First-principles data

Task: estimate the r2SCAN+rVV10 result for Cs$_2$Mo$_3$As$_3$ (P$\bar{6}$m2, no. 187) (spin-unpolarized).
Answer: mean atomic volume 27.8 Å3/atom

Task: estimate the r2SCAN+rVV10 result for SrAlH$_4$I (P$\bar{1}$, no. 2).
Answer: net magnetic moment μ 0.00 Bohr magnetons per atom

Q: What does DFT (PBEsol) give for barium yttrium tantalate (Ba$_2$YTaO$_6$) (I4/m, no. 87)?
A: The net magnetic moment μ is 0.00 Bohr magnetons per atom.

Q: What does DFT (PBE) give for the (210) surface plane of Li$_2$AuSn (F$\bar{4}$3m, no. 216)?
A: The γ$_{surf}$ is 0.76 J m⁻².

Q: What does DFT (r2SCAN) give for Ce$_2$Ni$_7$RhP (Amm2, no. 38)?
A: The mean atomic volume is 14.2 Å3/atom.

Q: What does DFT (r2SCAN) give for CaScMg$_2$Si$_2$ (Pmn2$_1$, no. 31)?
A: The net magnetic moment μ is 0.00 Bohr magnetons per atom.

Task: estimate the DFT (r2SCAN) result for KSiBO$_4$ (P31c, no. 159).
Answer: self-trapping energy of the hole polaron 0.54 eV and self-trapped hole level depth 1.77 eV

Q: What does hybrid DFT (HSE06) give for BaAg$_4$S$_3$ (R$\bar{3}$m, no. 166)?
A: The computed electronic band gap is 0.74 eV.

Q: What does DFT (PBE) give for MgPt$_6$Ag (Fm$\bar{3}$m, no. 225)?
A: The E$_f$ is -0.27 eV/atom.

Task: estimate the DFT (r2SCAN) result for PdAg$_5$Cd (Imm2, no. 44).
Answer: crystal density 10.44 g/cc, formation energy with respect to competing phases 34 meV atom⁻¹, cohesive energy (E$_{coh}$) 2.89 eV/atom and electronic density of states at the Fermi level N(E$_F$) 0.27 per eV per atom

Task: estimate the HSE06, with the vacuum from r2SCAN+rVV10 result for the (100) surface plane of defect chalcopyrite HgAl$_2$Te$_4$.
Answer: ionization energy (HSE06) 6.12 eV and depth of the HSE06 conduction band edge below the vacuum level at the most stable surface 4.29 eV

Q: What does DFT (r2SCAN) give for SrTiO3 (R3c)?
A: The net magnetic moment μ is 0.00 Bohr magnetons per atom.

Task: estimate the VASP (PBEsol with hybrid band edges) result for aluminum-doped 4H-SiC with a doping concentration of 10^18.9 cm⁻³, grown at 1900 °C, an anion share of 1 and a hydrogen pressure of 10^−1 bar (remark: hydrogen from H2 or its compound with the anion, whichever gives it the lower chemical potential).
Answer: log10 of the hole concentration in cm⁻³ 16.56, log10 of the compensating charge density in cm⁻³ 15.13 and dopant supersaturation -0.797 eV

Q: What does DFT (PBE) give for the (103) surface plane of Zr$_2$PdH$_2$ (I4/mmm, no. 139)?
A: The E$_{vac}$ − E$_F$ is 3.88 eV.

Task: estimate the DFT (PBE) result for the (103) surface plane of LaNi$_2$P$_2$ (I4/mmm, no. 139) (spin-unpolarized).
Answer: γ$_{surf}$ 0.80 J m⁻²

Task: estimate the DFT (r2SCAN) result for Ag$_2$SbTeO$_7$ (Imma, no. 74).
Answer: E$_f$ -0.87 eV/atom

Task: estimate the DFT (PBE) result for the (010) surface plane of Th$_3$Ni$_4$ (Immm, no. 71) (spin-unpolarized).
Answer: γ$_{surf}$ 0.88 J m⁻²

Task: estimate the DFT code (PBEsol) result for In2O3: In2O3 with 3 O removed, in charge state +2, structure 3c99d5.
Answer: total energy change from the initial state 0.08 eV

Q: What does DFT (r2SCAN) give for C14 LuMg$_2$?
A: The crystal density is 5.01 g/cc, the formation energy with respect to competing phases is -13 meV atom⁻¹, the cohesive energy (E$_{coh}$) is 2.63 eV/atom and the electronic density of states at the Fermi level N(E$_F$) is 0.76 per eV per atom.

Task: estimate the DD-r2SCANH with spin-orbit coupling result for Na$_5$Sr$_2$Sb$_3$ (I4/mmm, no. 139).
Answer: difference between the lowest direct and fundamental band gaps (E$_{dir}$ − E$_g$) in DD-r2SCANH 0.00 eV

Q: What does our DFT code (r2SCAN) give for Ga-doped Si (10^19.43 cm⁻³) grown at 1100 °C (remark: an upper limit)?
A: The log10 of the compensating charge density in cm⁻³ is 12.

Task: estimate the DFT (r2SCAN) result for Cs$_5$GdO$_4$ (Cm, no. 8).
Answer: E$_f$ -1.80 eV/atom

Task: estimate the DFT (r2SCAN) result for TiSiS (P4/nmm).
Answer: mean atomic volume 14.9 Å3/atom

Task: estimate the DFT (r2SCAN) result for the (201) surface plane of DyCoSi (Pnma, no. 62).
Answer: γ$_{surf}$ 1.60 J m⁻²

Task: estimate the DFT code (PBEsol) result for Si: the Si(001) surface with 3 O and 3 H added, structure 6bb401.
Answer: total energy change from the initial state -3.13 eV

Task: estimate the DFT (r2SCAN) result for Ca$_3$S$_2$F$_2$ (R$\bar{3}$m, no. 166).
Answer: mean atomic volume 18.9 Å3/atom

Q: What does DFT (r2SCAN) give for β-antimony(III,V) oxide?
A: The E$_f$ is -1.50 eV/atom.
In experiments on Sb2O4 (phase not stated), the formation enthalpy is -908.12 kJ/mol, or -1.5687 eV/atom (298 K).

Task: estimate the DFT (r2SCAN) result for Ni$_2$Th$_2$CmN$_5$ (Immm, no. 71).
Answer: formation energy with respect to competing phases 20 meV atom⁻¹ and electronic density of states at the Fermi level N(E$_F$) 0.26 per eV per atom

Q: What does DFT (r2SCAN) give for rock-salt sodium fluoride (Fm$\bar{3}$m, no. 225)?
A: The computed smallest valence-to-conduction band separation at the same k-point is 7.28 eV.
Experiment gives NaF (Fm-3m) a band gap of 11.5 eV.

Q: What does DFT (r2SCAN) give for CsPaO$_3$ (Pm$\bar{3}$m, no. 221)?
A: The computed electronic band gap is 3.21 eV.

Q: What does VASP (HSE06, coarse mesh) give for −0.7%-strained AlGaIn2Sb4?
A: The bimolecular recombination coefficient B is 1.48 10⁻¹⁰ cm³/s, the log10 of the direct Auger recombination coefficient for electrons is -29.31 cm⁶/s, the log10 of the phononless hole Auger coefficient is -29.42 cm⁶/s and the height of the lowest side valley (X or L) is -0.0430 eV.

Q: What does DFT (PBE) give for BaRuGe (P4/nmm, no. 129)?
A: The mean atomic volume is 28.0 Å3/atom.